Simulation summary

Compound & Space group & Method & Remark & Result & measured \\
\hline
monoclinic Li2Al2W3TeO16 & P2, No. 3 & DD-r2SCANH with spin-orbit coupling & - & calculated electronic band gap 5.45 eV & - \\
B2S3 & Cm & vdW-DF3-opt2 & - & formation energy -0.35 eV atom⁻¹ & B2S3 (phase not stated): formation enthalpy = -0.493 eV/atom (298 K) \\
trigonal RbAgIn2O4 & P-3m1, No. 164 & hybrid DFT (HSE06) & - & calculated electronic band gap 2.00 eV & - \\
triclinic Ca3Zr5O13 & P-1, No. 2 & DFT (r2SCAN) & - & V/N 13.5 Å³/atom & - \\
LiMgPdSn-type MnCoNiGa & - & DFT (r2SCAN) & - & highest magnetic moment on any atom 3.38 μ_B; volume magnetization μ0M 1.25 T; magnitude of the spin polarization at the Fermi level 66 %; energy change from FM to the most stable non-FM ordering 134 meV per magnetic atom & saturation moment per atom = 1.117 μB (5 K, SQUID magnetometry) \\
monoclinic CaHf2SnS6 & C2/m, No. 12 & r2SCAN+rVV10 & - & shear modulus G 31 GPa; Young's modulus of elasticity 76 GPa & - \\
cubic GeAs4S8 & F-43m, No. 216 & hybrid DFT (HSE06) & - & calculated electronic band gap 1.46 eV & - \\
MgCdTe2 & Pna21 & r2SCAN+rVV10 & - & formation energy -0.77 eV atom⁻¹ & - \\
trigonal RaPb2TeSe2(01-13) slab & P-3m1, No. 164 & r2SCAN+rVV10 & - & E_surf 0.40 J/m^2 & - \\
orthorhombic Ti3Ta18Nb3Hg5Cd(001) slab & Cmm2, No. 35 & RPBE & on the Hg2Cd side of (001), O next to Cd, H to Nb & RPBE energy of H2O fragments coadsorbed on neighboring sites 0.26 eV & - \\
monoclinic Ag2ZnSiO4 & Pc, No. 7 & hybrid DFT (HSE06) & - & calculated smallest direct gap 2.34 eV & - \\
trigonal Ti2Os3Ge(0001) slab & P-3m1, No. 164 & DFT (r2SCAN) & - & ionization energy 4.70 eV & - \\